Calculated properties

Calculations on MoFe3B2 in Fmm2 with DFT (r2SCAN) yield a ΔE_f of -0.15 eV/atom. Calculations on ordered Mg0.75Cd0.25Se in I-42m with HSEsol yield a ΔE_f of -1.24 eV/atom. Calculations on GeH3AsO6 in P1 with r2SCAN+rVV10 yield a ΔE_f of -1.34 eV/atom. With DFT (PBE), we obtain for vanadium(III) oxyfluoride in P2_1/c a ΔE_f of -2.54 eV/atom. With r2SCAN+rVV10, we obtain for Cu2GaAlSe4 in I-42m a ΔE_f of -0.64 eV/atom. Calculations on SrBi2Te4 in R-3m with r2SCAN+rVV10 yield a ΔE_f of -0.74 eV/atom. With DFT (r2SCAN), we obtain for LiLaIrO5 in P-1 a ΔE_f of -1.93 eV/atom. With DFT (r2SCAN), we obtain for Ra2ScNbO6 in Fm-3m a ΔE_f of -3.33 eV/atom. Calculations on RbLaEuF6 in P-6 with DFT (r2SCAN) yield a ΔE_f of -4.03 eV/atom. With DFT (PBE), we obtain for ScNi in Pm-3m a ΔE_f of -0.51 eV/atom. In the lab, it shows a formation enthalpy of -89.4 kJ/mol (powder, direct synthesis calorimetry). Calculations on CaMoF6 in Fm-3m with DFT (r2SCAN) yield a ΔE_f of -3.28 eV/atom. Calculations on K5AuO2I2 in I4/mmm with DFT (r2SCAN) yield a ΔE_f of -1.35 eV/atom. Calculations on lithium metagermanate in C2/c with DFT (LDA) yield a ΔE_f of -2.28 eV/atom. Calculations on BaMnH3 in Pm-3m with DFT (r2SCAN) yield a ΔE_f of -0.27 eV/atom. Calculations on TlYI4 in P4/mmm with DFT (r2SCAN) yield a ΔE_f of -1.10 eV/atom. With DFT (r2SCAN), we obtain for LiYB4 in Cmmm a ΔE_f of -0.45 eV/atom. Calculations on K2CoO3 in Cmcm with r2SCAN+U yield a ΔE_f of -1.40 eV/atom. Calculations on CsLaZnTe3 in Cmcm with DFT (PBEsol) yield a ΔE_f of -1.11 eV/atom. With hybrid DFT (HSE06), we obtain for defect chalcopyrite cadmium indium telluride a ΔE_f of -0.51 eV/atom. Calculations on Ba5SrO2(CO4)2 in P2/c with DFT (r2SCAN) yield a ΔE_f of -2.55 eV/atom. With DFT (r2SCAN), we obtain for LuInN2 in R-3m a ΔE_f of -0.99 eV/atom. With DFT (PBE), we obtain for KClF2 in R-3m a ΔE_f of -1.71 eV/atom. Calculations on LiMnP in Pnma with DFT (r2SCAN) yield a ΔE_f of -0.75 eV/atom. Calculations on Li3Ti3Cl14 in P1 with r2SCAN+rVV10 yield a ΔE_f of -1.95 eV/atom.